{"compound": "ordered Si₀.₂₅Ge₀.₇₅", "space_group": "P4̄m2", "system": "under biaxial strain of -1% in the (001) plane", "method": "HSE06", "theoretical min. direct gap [eV]": 1.293}
{"compound": "titanium vanadium oxide (Ti₃VO₈)", "space_group": "C2/m", "method": "r2SCAN", "remark": "doubtful: it includes the strain energy of another functional's geometry", "heat of formation [eV atom⁻¹]": -3.13}
{"compound": "rutile-type ZrO₂", "method": "GLLB-SC", "theoretical min. direct gap [eV]": 6.614, "lab value": "ZrO2 (monoclinic, P21/c): smallest direct gap 5.3 eV (electron energy loss spectroscopy)"}
{"compound": "Mn-Pt-Ni compound Mn₂PtNi₅", "space_group": "Pmmm", "method": "SCAN", "theoretical bandgap energy [eV]": 0.00}
{"compound": "YRh3C", "space_group": "Pm-3m", "system": "+3% uniaxial strain along [111]", "method": "PBEsol", "E_strained − E_unstrained [meV/atom]": 8.716, "σ (uniaxial, tension positive) [GPa]": 6.728}
{"compound": "C2 N2 Nb3 Ta1", "space_group": "Pmm2", "system": "ε_biax = +1.5% in the (001) plane, all other strains zero", "method": "PET-OMAD-S (machine-learned potential)", "E_strained − E_unstrained [meV/atom]": 10.82, "⟨σ∥⟩ (tension positive) [GPa]": 10.20}
{"compound": "ordered Ga₁.₅Al₀.₅O₃", "space_group": "Cm", "method": "PBE", "average volume per atom [A^3/atom]": 10.7}
{"compound": "Fe-Co-Pd-Ni compound Fe₂Co₃PdNi₂", "space_group": "Pmm2", "method": "EAM (force field)", "Hill shear modulus [GPa]": 51.30, "VRH-averaged elastic modulus E [GPa]": 138.8, "νH": 0.352, "longitudinal sound velocity vl (polycrystalline) [km s⁻¹]": 4.989, "aggregate shear-wave velocity VS [km s⁻¹]": 2.381, "Debye temperature ΘD from the average sound velocity [K]": 350.7}
{"compound": "lead zirconium sulfide (Pb₃Zr₂S₇)", "space_group": "I4/mmm", "method": "PBEsol", "theoretical bandgap energy [eV]": 0.28}
{"compound": "Cr-Fe-Ni compound Cr₆FeNi", "space_group": "Pm3̄", "method": "SevenNet-l3i5 (machine-learned potential)", "lowest optical phonon frequency at Γ (imaginary shown as negative) [cm-1]": 122.4}
{"compound": "La2FeAlO6", "space_group": "R-3", "system": "+1.5% biaxial strain in the (0001) plane", "method": "vdW-DF-cx", "net magnetization [μB/atom]": 0.49}
{"compound": "HgZnS2", "space_group": "P63mc", "system": "+2.25% shear strain between [1-100] and [0001]", "method": "PBEsol", "theoretical min. direct gap [eV]": 0.386}